We ran PBE on hexagonal Sm₂VW₃ intermetallic (P6₃/mmc) and found that its volume is 20 Å³ per atom.
When trigonal ordered In₀.₅Al₀.₅N (P3m1) (pressure: 1.5 GPa) is calculated with PBE, the volume is 13 Å³ per atom.
We ran PBEsol on cubic NbV intermetallic (Pm3̄m) and found that its volume is 15 Å³ per atom.
We ran PBE on monoclinic PbHfO₃ (lead hafnium oxide) (Cm) and found that its volume is 15 Å³ per atom. In experiments on PbHfO3 (Pbam), the volume is 13.97 Å³/atom (diffraction).
When trigonal Ge1 O8 Pb1 Si2 (P3m1) is calculated with r2SCAN, the volume is 21 Å³ per atom.
When LuInGa2O6 (R3) is calculated with PBE, the volume is 12 Å³ per atom.
We ran r2SCAN on wurtzite CdO (P63mc) and found that its volume is 16 Å³ per atom. Experimentally, CdO (Fm-3m) has a volume of 12.95 Å³/atom (diffraction).
When trigonal As1 Bi1 Mn1 Ti1 (P3m1) is calculated with MACE-MPA-0 (machine-learned potential), the volume is 20 Å³ per atom.
We ran LDA on alpha-GaPO₄ and found that its volume is 12 Å³ per atom. Measurements on it find a volume of 12.74 Å³/atom (293 K, diffraction).
When cubic SrTiO₃ (Pm3̄m) ((001) plane strained biaxially by -4.5%) is calculated with MACE-MPA-0 (machine-learned potential), the volume is 12 Å³ per atom. Experimentally, unstrained SrTiO3 (Pm-3m) has a volume of 11.91 Å³/atom (diffraction).
We ran PBEsol on trigonal In3 N1 Sb2 (P3m1) and found that its volume is 27 Å³ per atom.
When SnSi2Ge3 (Cm) (Cm order) is calculated with GFN1-xTB (tight binding), the volume is 24 Å³ per atom.
We ran PET-OMAD-S (machine-learned potential) on Mg5Ge3H (I4/mcm) and found that its volume is 17 Å³ per atom.
We ran r2SCAN on KYS2 (R-3m) (+3% biaxial strain in the (0001) plane) and found that its volume is 27 Å³ per atom. In the lab, unstrained KYS2 (R-3m) shows a volume of 25.54 Å³/atom (293 K, diffraction).
When Ga2Al2NSb3 (Pm) is calculated with MACE-MPA-0 (machine-learned potential), the volume is 25 Å³ per atom.
We ran PBE on hexagonal BaZrTe₃ (barium zirconium telluride) (P6₃/mmc) and found that its volume is 35 Å³ per atom.
When Nb6BC3 (Amm2) is calculated with PBEsol, the volume is 12 Å³ per atom.
When trigonal GaSc₂N₃ (gallium scandium nitride) (P3m1) is calculated with PBEsol, the volume is 12 Å³ per atom.
We ran AM05 on LiS (P-62m) and found that its volume is 17 Å³ per atom.
We ran PBEsol on vacancy-ordered double perovskite Cs₂TeCl₆ ((001) plane strained biaxially by -1%) and found that its volume is 31 Å³ per atom. Measurements on unstrained Cs2TeCl6 (Fm-3m) find a volume of 31.65 Å³/atom (diffraction).
We ran GFN1-xTB (tight binding) on monoclinic Al1 As4 Ga4 P1 (Cm) and found that its volume is 23 Å³ per atom.
We ran WC on cubic BaSnO₃ (Pm3̄m) and found that its volume is 14 Å³ per atom. In experiments on BaSnO3 (Pm-3m), the volume is 13.87 Å³/atom (diffraction).
We ran PET-MAD-S 1.6 (machine-learned potential) on NbNi9Al2 (P4/mmm) (+1.5% uniaxial strain along [100]) and found that its volume is 11 Å³ per atom.
When Sc3RuIr2P3 (Amm2) (-2% biaxial strain in the (010) plane) is calculated with LDA, the volume is 14 Å³ per atom.